Simulation summary

TaNi [P4/nmm] by MS-PBEl => formation energy -0.23 eV/atom
Fr2Cs3RbH6 [Cm] by r2SCAN => formation energy -0.24 eV/atom
MnCoNi10 [C2/m] by r2SCAN => formation energy -0.07 eV/atom
CaCdNH [P6_3mc] by PBEsol => formation energy -0.40 eV/atom
SrLaZn2Sb2 [P-3m1] by PET-MAD-S 1.6 (machine-learned potential) => formation energy -0.83 eV/atom
Y3Ni2Au [P4/mmm] by MACE-MPA-0 (machine-learned potential) => formation energy -0.52 eV/atom
In2GaAl2Sb5 [R3m] by PET-OMat-S (machine-learned potential) => formation energy -0.11 eV/atom
BaSrGa4O8 [P-31m] by PBEsol => formation energy -2.28 eV/atom
Ca2Li2SeTeF2 [P4mm] by HSE06 => formation energy -2.47 eV/atom
ScAl4N5 [I4/m] by HSE06 => formation energy -1.42 eV/atom
scheelite-type SrMoO4 [I4_1/a] by r2SCAN => formation energy -2.81 eV/atom; vs experiment: formation enthalpy -1548 kJ/mol, or -2.674 eV/atom (powder, 298.15 K, solution calorimetry)
Ag8Te3Se [P1] by PET-OMAD-S+D3(BJ) (machine-learned potential) => formation energy 0.02 eV/atom